1. orthorhombic dimolybdenum carbide: r2SCAN volume 12.4 Å³/atom
2. Ca2SnGeF8 (P4mm), at 2 GPa: r2SCAN+rVV10 volume 13.1 Å³/atom
3. AuSb2 (Pa-3): PBEsol volume 24.7 Å³/atom; vs measured: volume 24.60 Å³/atom (diffraction)
4. Pd2SiO4 (Fd-3m): PBEsol volume 10.9 Å³/atom